According to PBEsol, NiPdPtCr (P2/m) (-1.6% biaxial strain parallel to (010)) has a lattice constant a of 4.448 Å, a lattice constant b of 2.732 Å, a lattice constant c of 4.571 Å, a density of 13.08 g/cm³, a mean distance to the nearest neighbour of 2.597 Å and a shortest distance from Pt to its first shell of neighbours of 2.597 Å.

At the r2SCAN level, CaRb2Cl2I2 (I4/mmm) shows a lattice constant a of 5.385 Å, a lattice constant c of 18.59 Å, a density of 3.302 g/cm³ and a mean distance to the nearest neighbour of 3.088 Å.

According to HSE06, Zn2Hg3S5 (I-4m2) (-0.5% [001] uniaxial strain) has a lattice constant a of 4.031 Å, a lattice constant c of 28.82 Å, a density of 6.333 g/cm³, a mean distance to the nearest neighbour of 2.445 Å, a shortest distance from S to its first shell of neighbours of 2.375 Å and a longest distance from S to its first shell of neighbours of 2.552 Å.

Measurements on C8H16N2O8S2 (P-1) find a = 5.254, b = 6.59, c = 10.342 Å (single crystal, 125 K, single-crystal X-ray diffraction, on the paper's own axes). At the HSE06+D3 level, C8H16N2O8S2 (P-1) (at a pressure of 1.5 GPa) shows a lattice constant a of 5.176 Å, a lattice constant b of 6.362 Å, a lattice constant c of 10.15 Å, a density of 1.795 g/cm³, a mean distance to the nearest neighbour of 1.140 Å and a shortest distance from H to its first shell of neighbours of 1.023 Å.

According to r2SCAN, AlCuAgPt (Pmmm) has a lattice constant a of 3.592 Å, a lattice constant b of 3.868 Å, a lattice constant c of 4.148 Å, a density of 11.34 g/cm³, a mean distance to the nearest neighbour of 2.639 Å and a shortest distance from Al to its first shell of neighbours of 2.639 Å.

According to r2SCAN, Rh8Ru (I4/mmm) (-1% biaxial strain parallel to (001)) has a lattice constant a of 7.988 Å, a lattice constant c of 3.833 Å, a density of 12.55 g/cm³, a mean distance to the nearest neighbour of 2.636 Å, a shortest distance from Rh to its first shell of neighbours of 2.624 Å and a longest distance from Rh to its first shell of neighbours of 2.725 Å.

Experimentally, C10HgMn2O10 (P-1) has a = 6.325 Å (single crystal, single-crystal X-ray diffraction, on the paper's own axes). According to r2SCAN+rVV10, C10HgMn2O10 (P-1) (at a pressure of 4.5 GPa) has a lattice constant a of 5.723 Å, a lattice constant b of 5.782 Å, a lattice constant c of 8.775 Å, a density of 3.425 g/cm³, a mean distance to the nearest neighbour of 1.262 Å and a shortest distance from O to its first shell of neighbours of 1.143 Å.

At the r2SCAN level, Ga2InBSb4 (R3m) shows a lattice constant a of 4.258 Å, a lattice constant c of 42.27 Å, a density of 5.645 g/cm³, a mean distance to the nearest neighbour of 2.545 Å, a shortest distance from In to its first shell of neighbours of 2.734 Å and a longest distance from In to its first shell of neighbours of 2.809 Å.